Computed values

- W₇Mo(110) surface (space group Im3̄m), slab: large: RPBE RPBE Ead(H₂O) -0.32 eV, RPBE Ead(NH₃) -0.71 eV, RPBE adsorption energy difference (H₂O minus NH₃) 0.396 eV
- cubic perovskite SrGeO₃: HSE average volume per atom 11 Å3/atom [expt.: SrGeO3 (C2/c): volume = 15.91 Å³/atom (293 K, diffraction)]
- SmThPo6 (space group Amm2): r2SCAN+D4 layer exfoliation energy 18.7 meV Å⁻²
- HgAs2O6 (space group P-31m): r2SCAN+rVV10 net magnetization 0.0 Bohr magnetons per atom
- Na₂BaGeO₄ (space group I4̄2m): HSE enthalpy of formation -2.1 eV atom⁻¹
- Ta₂Al₄C₅ (space group R3̄m): GGA-PBEsol bulk modulus B 219 GPa
- InNb₃O₉(102) surface (space group P2₁): r²SCAN (remark: perhaps lowered by a distortion) E_surf 0.8 J m⁻²
- AgGaTe2 (space group I-42d): derived from HSE06, and from the study of doping limits (r2SCAN+rVV10, against HSE06's band edges) width of the Fermi-level window between the doping limits 1.00 eV